Calculated properties

Task: estimate the PBEsol result for orthorhombic Cu₂GeSe₃ (under biaxial strain of +0.5% in the (001) plane).
Answer: density of states N(E) averaged over approximately EF ± 0.2 eV 0.156 states/eV per atom, energy relative to the unstrained structure 0.264 meV/atom and mean in-plane stress σ∥ (positive = tensile) 0.378 GPa

Q: What does BEEF-vdW give for trigonal HfN₃NbRu [P312, trigonal]?
A: The enthalpy of formation is -0.66 eV/atom.

Task: estimate the PBEsol+SOC result for tetragonal Cu₄FeS₄ [I4̄2m, tetragonal].
Answer: magnetic moment 0.44 μB/atom

Q: What does PBEsol give for Sr3BiBr3 [Pm-3m] (remark: doubtful: two programs disagree under PBEsol)?
A: The Tr(κL)/3 at 300 K is 1.423 W/(m·K) and the lattice thermal conductivity (κxx + κyy + κzz)/3 at 300 K with one isotope per element is 1.427 W/(m·K).

Task: estimate the r2SCAN result for triclinic As₂SSe₅Sn₃ [P1, triclinic].
Answer: enthalpy of formation -0.24 eV/atom

Task: estimate the PET-OMat-S (machine-learned potential) result for monoclinic As₃Mg₂SbSr₄ [Cm, monoclinic].
Answer: Hill-averaged shear modulus GH 23.11 GPa, E_VRH 57.37 GPa, highest zone-center phonon frequency of the computed cell 257.8 cm-1, ΔE_mix vs. Cmc21 Sr₂MgSb₂ and Cmc21 Sr₂MgAs₂ 3.433 meV/atom, ν (Hill average) 0.241 and polycrystalline P-wave velocity 4.100 km/s

Task: estimate the PBEsol result for tetragonal Be₄HgS₅ [I4̄m2, tetragonal].
Answer: lowest zone-center optical phonon frequency (negative if imaginary) 34.26 cm-1, ⟨ε∞⟩ 6.240, n_avg (long-wavelength limit, mean over directions) 2.498 and extraordinary minus ordinary refractive index 0.054

Task: estimate the r2SCAN result for monoclinic As₂BaO₈Pt [C2/m, monoclinic].
Answer: volume 14.5 Å³ per atom

Q: What does r²SCAN+D3(BJ) give for rhombohedral GaS [R3̄m, rhombohedral] (applied [11̄00]–[0001] shear of +2.25%)?
A: The energy relative to the unstrained structure is 0.419 meV/atom and the shear component of the stress tensor is 0.229 GPa.

Q: What does TASK give for hexagonal Se₂TlY [P6₃/mmc, hexagonal] (under biaxial strain of -2% in the (0001) plane)?
A: The theoretical Eg is 2.42 eV.

Q: What does r2SCAN give for cubic GeW [P2₁3, cubic] (-4.5% [111] uniaxial strain)?
A: The volume is 15.1 Å³ per atom.

Task: estimate the rVV10 result for monoclinic Cl₄LiY [C2/m, monoclinic] (+1% [010] uniaxial strain).
Answer: volume 24.9 Å³ per atom

Q: What does PBEsol give for white tin (Sn) (-1.2% [100] uniaxial strain) (remark: without LO-TO splitting)?
A: The highest-frequency Γ mode without LO–TO splitting is 133 cm-1.
When unstrained Sn (beta-Sn, body-centred tetragonal, I41/amd) is measured, the highest zone-centre phonon is 125.1 cm⁻¹ (300 K, Raman scattering).

Q: What does r2SCAN give for KCdYF6 [P312]?
A: The lowest zone-center optical phonon frequency (negative if imaginary) is 53.48 cm-1, the ⟨ε∞⟩ is 2.004, the n_avg (long-wavelength limit, mean over directions) is 1.416 and the extraordinary minus ordinary refractive index is -0.067.

Task: estimate the SOGGA result for trigonal Al₃As₆Ga₂Sb [P3m1, trigonal].
Answer: volume 24.1 Å³ per atom

Task: estimate the HSE06@PBE result for rhombohedral N₂SiZn [R3̄m, rhombohedral] (+1.6% [0001] uniaxial strain).
Answer: theoretical Eg 3.61 eV